Computed values

Compound, Symmetry, experimental value, Functional, Volume [Å³/atom]
Pb15Zr16PoO48, Cm, -, r²SCAN, 14.4
BiCa16FO31Si7, #8, -, PBE0, 14.1
Na2CuN, P-3m1, -, r²SCAN, 15.6
Gd3Lu4ScH8O8, P-4m2, -, r²SCAN, 11.7
La12W4O25Cl10, P1, -, r2SCAN+rVV10, 16.1
NaS4ScSe2Ti2, #12, -, r²SCAN, 23.3
C2Re3Tc, #31, -, PBEsol, 11.3
FO4TeV, #4, -, r2SCAN+rVV10, 13.4
TaRu3, P-6m2, -, r²SCAN, 14.7
GaRu3, #51, -, LDA, 13.1
NaScSnO4, P21/c, -, r²SCAN, 11.9
Cr2O11Te4, #14, volume = 14.93 Å³/atom (diffraction), r²SCAN, 15.1
CHf2N2Zr, #71, -, r²SCAN, 12.1
L10 AuPd, -, -, r²SCAN, 16.2
As2GeO7, #2, -, r2SCAN+rVV10, 12.8
BiIO12Zn6, #205, -, r2SCAN+rVV10, 11.4